orthorhombic SnO2 (Pnma) by r²SCAN → atomic volume 11.6 Å3/atom; vs lab value: SnO2 (P42/mnm): volume = 11.91 Å³/atom (diffraction)
chalcostibite CuSbS2, -0.5% uniaxial strain along [001] by r²SCAN → atomic volume 20.9 Å3/atom; vs lab value: unstrained CuSbS2 (Pnma): volume = 20.69 Å³/atom (diffraction)
trigonal WMo5 (P-3m1) by HSE06 → atomic volume 15.5 Å3/atom
monoclinic Cu2CdGeS2Se2 (C2) by HISS+SOC → atomic volume 21.4 Å3/atom
CaLa2VO6 (R-3) by HSE06 → atomic volume 13.2 Å3/atom
tetragonal Mg3BN3 (P4/mmm), +1.6% biaxial strain in the (001) plane by optB88-vdW → atomic volume 11.3 Å3/atom; vs lab value: unstrained Mg3BN3 (P63/mmc): volume = 12.46 Å³/atom (diffraction)
tetragonal Pd3CuZn2 (P4/mmm) by r²SCAN-L → atomic volume 14.0 Å3/atom
TiIr7 (Fm-3m), +1% biaxial strain in the (001) plane by PET-OMat-S (machine-learned potential) → atomic volume 14.7 Å3/atom